[HSE06@PBE] M'-type yttrium orthotantalate, (100) biaxial strain, ε = -0.5%: theoretical VBM–CBM gap = 5.92 eV; vs measured: unstrained YTaO4 (P2/c): band gap = 5.1 eV (powder, absorption edge and luminescence excitation)
[GW (G0W0 from PBE)] rock-salt CaTe (Fm-3m): theoretical VBM–CBM gap = 2.97 eV; vs measured: optical gap = 4.1 eV
[HSE06@PBE] Mo2SeS3, sheet, +1.2% uniaxial strain along a shortest lattice vector: theoretical VBM–CBM gap = 2.24 eV
[r2SCAN] Cs2PbO3 (Cmc21): theoretical VBM–CBM gap = 1.84 eV
[optB86b-vdW] HfZr2Nb2N5 (R3m), -1.6% biaxial strain in the (0001) plane: theoretical VBM–CBM gap = 0.00 eV
[PBEsol] NaLiSe2 (P-3m1): theoretical VBM–CBM gap = 0.26 eV
[LAK] TlCu2Se2 (I4/mmm), uniaxial strain ε = +3% along [100]: theoretical VBM–CBM gap = 0.00 eV
[PBE] GaAl3O6 (Cm), +1.5% biaxial strain in the (001) plane: theoretical VBM–CBM gap = 3.67 eV; vs measured: GaAl3O6 (alloy, R-3c): band gap = 7.88 eV (film, XPS energy-loss onset)
[PBE] In5P3Bi2 (I-4m2), at the lattice parameters of In5P3Sb2: theoretical VBM–CBM gap = 0.00 eV
[PBE0@PBE] collinsite (MgCa2H4P2O10), under biaxial strain of +2% in the (001) plane, other dimensions fixed: theoretical VBM–CBM gap = 8.02 eV
[RPBE] ordered Zr0.5Ti0.5H2 (C2/m), (001) biaxial strain, ε = -3%: theoretical VBM–CBM gap = 0.00 eV
[r2SCAN] Ni2PtCuAl2 (P-4m2): theoretical VBM–CBM gap = 0.00 eV
[HSE06] Ba4HfO6 (R-3c), +1.5% uniaxial strain along [0001]: theoretical VBM–CBM gap = 4.59 eV
[PBE0@PBE] NbTaLuLaO8 (P2), under biaxial strain of +2% in the (010) plane, other dimensions fixed: theoretical VBM–CBM gap = 6.22 eV
[optB88-vdW] InGaS2 (P-6m2): theoretical VBM–CBM gap = 0.75 eV
[PBEsol] MoNbW2Ge2Si6 (Pm), (001) biaxial strain, ε = +2%: theoretical VBM–CBM gap = 0.00 eV
[HSE06] w-boron nitride (P63mc): theoretical VBM–CBM gap = 6.53 eV; vs measured: BN (phase not stated): band gap = 6.4 eV (300 K, indirect)
[LDA] NiPtCo2Si4 (Pm): theoretical VBM–CBM gap = 0.00 eV
[PBEsol] BiPTa2O4Te4 (Cm): theoretical VBM–CBM gap = 0.23 eV
[PW91] SiRu (R-3m): theoretical VBM–CBM gap = 0.00 eV; vs measured: SiRu (P213): band gap = 0.26 eV (electrical transport)
[PBE] Ga2YLaO6 (R32): theoretical VBM–CBM gap = 3.49 eV
[r2SCAN+D4] ordered InSe0.75S0.25 (P-6m2): theoretical VBM–CBM gap = 0.76 eV
[GW (G0W0 from PBE)] AgKH2O2 (Pm): theoretical VBM–CBM gap = 2.67 eV
[WC] TiNbSi2 (Cmmm): theoretical VBM–CBM gap = 0.00 eV